formula; space group; case; experimental value; functional; remark; atomic volume [Å^3/atom]
ScInN2; No. 166; -; -; WC; -; 12.0
Nb2S5; No. 139; at 4 GPa; -; DFT (PBE); -; 31.4
In2GaAlSb4; No. 156; -; -; DFT (PBEsol); -; 31.7
AgAlPt3O8; No. 160; -; -; DFT (PBEsol); -; 11.7
cotunnite (lead dichloride); -; (001)-plane biaxial strain: +3%; unstrained PbCl2 (Pnma): volume 25.91 Å³/atom (diffraction); PET-OMat-S (machine-learned potential); -; 29.0
NiFeSe2; No. 115; -; -; DFT (LDA); "not the ground state; doubtful"; 16.5
ZnSiSb2; No. 156; under uniaxial strain of +2.4% in the [0001] direction; -; SevenNet-0 (machine-learned potential); -; 28.7
Fe2Co3Au3; Pmmm; at 16 GPa; -; PET-OMat-S (machine-learned potential); -; 12.5
Li2CaSrH6; No. 123; -; -; DFT (PBEsol); -; 9.9
cinnabar-type mercury oxide; -; under uniaxial strain of +0.75% in the [1-100] direction; unstrained HgO (Imm2): volume 16.13 Å³/atom (diffraction); PBE+D3(BJ); -; 17.0
Li2Fe2PAs; No. 99; (110)-plane biaxial strain: +3%; -; MACE-MPA-0 (machine-learned potential); -; 14.6
fluorite-type PtGa2; No. 225; (001)-plane biaxial strain: -0.8%; unstrained PtGa2 (Fm-3m): volume 17.21 Å³/atom (diffraction); vdW-DF-cx; -; 17.8
AgCuSn; No. 139; -; -; DFT (PBE); -; 19.0
cubic caesium lead fluoride; No. 221; (001)-plane biaxial strain: -0.75%; unstrained CsPbF3 (Pm-3m): volume 21.77 Å³/atom (diffraction); DFT (LDA); -; 21.0
BaCaZr2O6; No. 121; -; -; MACE-MPA-0 (machine-learned potential); -; 14.5
Li2MgSn; No. 194; -; -; DFT (r2SCAN); -; 21.9
hexagonal MnPtGa; P63/mmc; spins alternating (10-10) planes; MnPtGa (P63/mmc): volume 15.08 Å³/atom (diffraction); DFT (PBE); -; 15.1
TiHfO4; F-43m; +1% biaxial strain in the (001) plane; -; PBEsol+D3(BJ)+SOC; -; 26.8
trigonal Te; P3121; -; volume 33.99 Å³/atom (diffraction); DFT (LDA); -; 32.1
SnFCl; No. 129; -; SnFCl (Pnma): volume 22.59 Å³/atom (diffraction); DFT (PBEsol); -; 18.9
LaNbSi2; Pmn21; -; -; PET-MAD-S 1.6 (machine-learned potential); -; 19.5
GeSiO4; No. 5; -; -; PBE+D3(BJ); -; 15.3
Hg6SeS2Te3; No. 157; -; -; Stillinger-Weber (force field); -; 29.6
TiO2; P3121; +0.75% uniaxial strain along [0001]; unstrained TiO2 (P42/mnm): volume 10.41 Å³/atom (diffraction); MACE-MPA-0 (machine-learned potential); -; 19.8